First-principles data

At the HSE06@PBE level, the (110) surface of double perovskite NbYBa$_{2}$O$_{6}$ (8.9 Å slab) shows a theoretical smallest valence-to-conduction band gap at the same k-point of 3.785 eV. Experiment gives bulk NbYBa2O6 (Fm-3m) a band gap of 3.8 eV (powder, diffuse reflectance).
At the r2SCAN level, the (110) surface of AlN (F-43m) (4.6 Å film) shows a theoretical smallest valence-to-conduction band gap at the same k-point of 2.757 eV. When AlN (F-43m) is measured, the smallest direct gap is 5.93 eV (film, spectroscopic ellipsometry).